{"compound": "GaAl2As3", "space_group": "I-4m2", "system": "at 2 GPa", "method": "r²SCAN", "remark": "without LO-TO splitting", "highest zone-center phonon [cm⁻¹]": 404}
{"compound": "TiMo₃Ru₄", "space_group": "P6̄m2", "method": "PBEsol", "remark": "without LO-TO splitting", "highest zone-center phonon [cm⁻¹]": 248}
{"compound": "ZrSnO₄", "space_group": "Cmmm", "system": "under 8 GPa pressure", "method": "r²SCAN", "remark": "without LO-TO splitting", "highest zone-center phonon [cm⁻¹]": 808}
{"compound": "Y2ZnIn", "space_group": "P4/mmm", "system": "+2.4% uniaxial strain along [001], other dimensions held", "method": "HISS", "remark": "without LO-TO splitting", "highest zone-center phonon [cm⁻¹]": 151}
{"compound": "TaPt", "space_group": "Pmma", "system": "-1% strain applied along the [001] axis", "method": "MACE-MPA-0 (machine-learned potential)", "remark": "without LO-TO splitting", "highest zone-center phonon [cm⁻¹]": 148}
{"compound": "Sc₂Co", "space_group": "I4/mcm", "system": "at the lattice parameters of Nb₂Co", "method": "PBEsol", "remark": "without LO-TO splitting", "highest zone-center phonon [cm⁻¹]": 292}
{"compound": "KLaSTe", "space_group": "R3m", "method": "PBEsol", "remark": "without LO-TO splitting", "highest zone-center phonon [cm⁻¹]": 202}
{"compound": "B1 hafnium carbide", "system": "+1% equibiaxial strain in (111)", "method": "PET-OMAD-S (machine-learned potential)", "remark": "without LO-TO splitting", "highest zone-center phonon [cm⁻¹]": 385}
{"compound": "W2Co3Al", "space_group": "Cmmm", "system": "-3.6% biaxial strain in the (001) plane, other dimensions held", "method": "r²SCAN", "remark": "without LO-TO splitting", "highest zone-center phonon [cm⁻¹]": 499}
{"compound": "La₃AlS", "space_group": "Pm3̄m", "system": "at the lattice parameters of La₃ScS", "method": "r²SCAN", "remark": "without LO-TO splitting", "highest zone-center phonon [cm⁻¹]": 334}
{"compound": "rock-salt scandium monosulfide", "space_group": "Fm3̄m", "system": "+2.4% strain applied along the [110] axis", "method": "PBEsol", "remark": "without LO-TO splitting", "highest zone-center phonon [cm⁻¹]": 328}
{"compound": "Y₂Pt₃Cu", "space_group": "R3̄m", "method": "MACE-MPA-0 (machine-learned potential)", "remark": "without LO-TO splitting", "highest zone-center phonon [cm⁻¹]": 243}
{"compound": "Z-phase NbCrN", "system": "+2% [001] uniaxial strain, lateral dimensions fixed", "method": "PBEsol", "remark": "without LO-TO splitting", "highest zone-center phonon [cm⁻¹]": 571}
{"compound": "WRh₂Cu", "space_group": "Pmmm", "method": "PBEsol", "remark": "without LO-TO splitting", "highest zone-center phonon [cm⁻¹]": 243}
{"compound": "SnCSi", "space_group": "Imm2", "method": "PBEsol", "remark": "without LO-TO splitting", "highest zone-center phonon [cm⁻¹]": 603}
{"compound": "Li₂SrPbBi₂", "space_group": "P3̄m1", "method": "PBEsol", "remark": "without LO-TO splitting", "highest zone-center phonon [cm⁻¹]": 289}
{"compound": "LaRu₂SiAs", "space_group": "I4mm", "system": "+0.5% equibiaxial strain in (001)", "method": "PET-MAD-S 1.6 (machine-learned potential)", "remark": "without LO-TO splitting", "highest zone-center phonon [cm⁻¹]": 322}
{"compound": "Cd4SSeTe2", "space_group": "R3m", "method": "r²SCAN", "remark": "without LO-TO splitting", "highest zone-center phonon [cm⁻¹]": 267}
{"compound": "Ni₂WCu", "space_group": "P4/mmm", "method": "r²SCAN", "remark": "without LO-TO splitting", "highest zone-center phonon [cm⁻¹]": 272}
{"compound": "CrAu₃", "space_group": "Pm3̄m", "method": "SevenNet-l3i5 (machine-learned potential)", "remark": "without LO-TO splitting", "highest zone-center phonon [cm⁻¹]": 114}
{"compound": "LaLuPS", "space_group": "R3m", "method": "PET-OMAD-S (machine-learned potential)", "remark": "without LO-TO splitting", "highest zone-center phonon [cm⁻¹]": 277}
{"compound": "MgY2Cu", "space_group": "P4mm", "method": "PBEsol", "remark": "without LO-TO splitting", "highest zone-center phonon [cm⁻¹]": 222}
{"compound": "Hf₂ZrSSe₅", "space_group": "Cm", "method": "HSE06+D3", "remark": "without LO-TO splitting", "highest zone-center phonon [cm⁻¹]": 299}
{"compound": "InZrCu₄", "space_group": "F4̄3m", "method": "PET-OMat-S (machine-learned potential)", "remark": "without LO-TO splitting", "highest zone-center phonon [cm⁻¹]": 292}
{"compound": "yttrium disilicide", "space_group": "P6/mmm", "system": "+3.6% strain applied along the [11̄00] axis", "method": "SevenNet-0 (machine-learned potential)", "remark": "without LO-TO splitting", "highest zone-center phonon [cm⁻¹]": 340}
{"compound": "SrZrAu₂Zn₂", "space_group": "P3̄m1", "method": "HSE06", "remark": "without LO-TO splitting", "highest zone-center phonon [cm⁻¹]": 188}
{"compound": "Be₂CdZnS₄", "space_group": "P3m1", "method": "PBEsol", "remark": "without LO-TO splitting", "highest zone-center phonon [cm⁻¹]": 604}
{"compound": "wurtzite ZnTe", "space_group": "P63mc", "system": "+3% biaxial strain in the (11-20) plane", "measured": "unstrained ZnTe (F-43m): highest zone-centre phonon 176.8 cm⁻¹ (inelastic neutron scattering at room temperature)", "method": "MACE-MPA-0 (machine-learned potential)", "remark": "without LO-TO splitting", "highest zone-center phonon [cm⁻¹]": 158}
{"compound": "thallium tin triiodide", "space_group": "R3̄", "method": "PET-OMat-S (machine-learned potential)", "remark": "without LO-TO splitting", "highest zone-center phonon [cm⁻¹]": 111}
{"compound": "Zn₅S₂Se₂Te", "space_group": "R3m", "system": "-1.5% equibiaxial strain in (101̄0)", "method": "Stillinger-Weber (force field)", "remark": "without LO-TO splitting", "highest zone-center phonon [cm⁻¹]": 437}
{"compound": "Ra₃CaO₄", "space_group": "Cmmm", "method": "optPBE-vdW", "remark": "without LO-TO splitting", "highest zone-center phonon [cm⁻¹]": 413}
{"compound": "Ga₂In₂As₂PSb", "space_group": "P2", "method": "r²SCAN", "remark": "without LO-TO splitting", "highest zone-center phonon [cm⁻¹]": 309}